DFT results

formula; space group; case; functional; volume [Å³/atom]; measured
Hg4CdSe2Te3; Imm2; -; Stillinger-Weber (force field); 31.4; -
Al3InTe4; Pm-3m; -; PBEsol+D3(BJ); 24.5; -
InGa3Al4As8; R3m; -; PBEsol; 23.4; -
Pt4Si3Ge; Pm; -; MS-B86bl; 15.2; -
α-quartz silica; -; 1.5 GPa; PBEsol; 12.4; SiO2 (P3121) at ambient pressure: volume = 12.56 Å³/atom (diffraction)
BaPdO3; P6_3mc; -; HSE06; 15.1; -
YPb2; Cmcm; under biaxial strain of -1.5% in the (100) plane; PET-MAD-S 1.6 (machine-learned potential); 28.2; unstrained YPb2 (Cmcm): volume = 27.77 Å³/atom (diffraction)
CdSn2Br6; C2/m; -; r2SCAN+rVV10; 30.1; -
stannite copper zinc germanium selenide; I-42m; -; PBEsol; 21.4; volume = 21.73 Å³/atom (diffraction)
CuInGeTe3Se; P1; -; PET-OMAD-S (machine-learned potential); 28.4; -
zinc germanate; I-42d; -; SOGGA11; 12.8; Zn2GeO4 (R-3): volume = 13.41 Å³/atom (diffraction)
BaSrAu; P2/m; -; PBEsol; 43.8; -
Sn2SiGe4C; Cm; -; GFN1-xTB (tight binding); 21.2; -
RbLi2As; R-3m; -; PET-MAD-S 1.6 (machine-learned potential); 25.4; -
Ni2Pt2Al; C2/m; -; EAM (force field); 13.2; -
TaNbV3; Cm; -; r2SCAN; 15.3; -